Crystal	Space group	Theory	Volume per atom [Å^3/atom]	expt.
MnP-type nickel monosilicide	Pnma	SevenNet-0 (machine-learned potential)	12.2	volume 12.10 Å³/atom (diffraction)
zinc telluride	F-43m	PET-MAD-S 1.6+D3(BJ) (machine-learned potential)	28.0	volume 28.22 Å³/atom (diffraction)
ordered Ta0.75Nb0.25C	Pm-3m	PET-OMat-S (machine-learned potential)	11.3	-
NaSnN (sodium tin nitride)	P63mc	PBEsol	17.3	volume 17.44 Å³/atom (220 K, diffraction)